When HfZrTi2N4 (Pmmm, No. 47) ((010) biaxial strain, ε = -0.8%) is calculated with DFT-r2SCAN, the density of states within about 0.2 eV of the Fermi level is 0.402 states/eV per atom, the energy relative to the unstrained cell is 2.764 meV/atom and the mean in-plane stress, positive in tension is -5.322 GPa.
When MnVAs2Br2 (Pm) (at 0.5 GPa) is calculated with DFT-PBEsol (remark: doubtful), the density of states within about 0.2 eV of the Fermi level is 0.456 states/eV per atom and the spin polarisation near the Fermi level is -1.05 %.
When Au4AgIn2Sn (Pmm2, No. 25) is calculated with DFT-PBEsol, the density of states within about 0.2 eV of the Fermi level is 0.323 states/eV per atom.
We ran DFT-PBEsol on NbV (Pm-3m, No. 221) and found that its density of states within about 0.2 eV of the Fermi level is 1.788 states/eV per atom, its mean Fermi velocity is 4.177 10⁵ m/s, its shear modulus (Hill average) is 22.31 GPa, its Young's modulus (Hill average) is 64.34 GPa, its elastic constant C11 is 266.3 GPa and its elastic constant C12 is 144.6 GPa. Measurements on NbV (alloy, Im-3m) find a shear modulus of 39.7 GPa (Hill average of constants from in-situ neutron diffraction) and a Young's modulus of 109.7 GPa (Hill average of constants from in-situ neutron diffraction).
When CrB-type NiB (uniaxial strain ε = -1.5% along [001]) is calculated with DFT (LDA), the density of states within about 0.2 eV of the Fermi level is 0.270 states/eV per atom, the mean Fermi velocity is 4.848 10⁵ m/s, the energy relative to the unstrained cell is 1.639 meV/atom and the uniaxial stress, positive in tension is -4.421 GPa.
When η-AuSn4 (Ccce, No. 68) ((010) biaxial strain, ε = -0.75%) is calculated with SCAN, the density of states within about 0.2 eV of the Fermi level is 0.392 states/eV per atom, the energy relative to the unstrained cell is 0.788 meV/atom and the mean in-plane stress, positive in tension is -0.679 GPa.
When TiW (Cmmm, No. 65) (uniaxially strained by +3% along [010], zero transverse strain) is calculated with WC, the density of states within about 0.2 eV of the Fermi level is 1.351 states/eV per atom and the mean Fermi velocity is 4.079 10⁵ m/s.
When a 2D sheet of MoReSe4 is calculated with DFT-PBE, the density of states within about 0.2 eV of the Fermi level is 0.482 states/eV per atom.
When Mn3AlC (Pm-3m, No. 221) is calculated with DFT (LDA), the density of states within about 0.2 eV of the Fermi level is 0.773 states/eV per atom, the spin polarisation near the Fermi level is -30.85 % and the largest spin moment on one atom is 1.203 μB. Experiment gives Mn3AlC (Pm-3m) an ordered moment of 1.25 μB (perovskite type, for Mn).
When RuCoPtSi6 (Imm2, No. 44) is calculated with DFT-r2SCAN, the density of states within about 0.2 eV of the Fermi level is 0.362 states/eV per atom.
We ran GFN1-xTB (tight binding) on NbMoSe4 (Cm, No. 8) (uniaxial strain ε = +0.75% along [100]) and found that its density of states within about 0.2 eV of the Fermi level is 0.707 states/eV per atom, its energy relative to the unstrained cell is 0.175 meV/atom and its uniaxial stress, positive in tension is 0.590 GPa.
When NbVN2 (P3m1) (+0.5% biaxial strain in the (0001) plane) is calculated with DFT-PBE, the density of states within about 0.2 eV of the Fermi level is 0.403 states/eV per atom, the energy relative to the unstrained cell is 0.909 meV/atom and the mean in-plane stress, positive in tension is 3.143 GPa.